Computed values

Measurements on Fe1 O6 Sr2 Ta1 (P21/c) find a volume of 12.57 Å³/atom (diffraction).
Task: estimate the r2SCAN+U result for Fe1 O6 Sr2 Ta1 (P4/mbm).
Answer: mean atomic volume 13 A^3/atom

Experiment gives Ba2YNbO6 (Fm-3m) a volume of 14.99 Å³/atom (diffraction).
Q: What does HSE06 give for Ba2YNbO6 (Fm-3m)?
A: The mean atomic volume is 15 A^3/atom.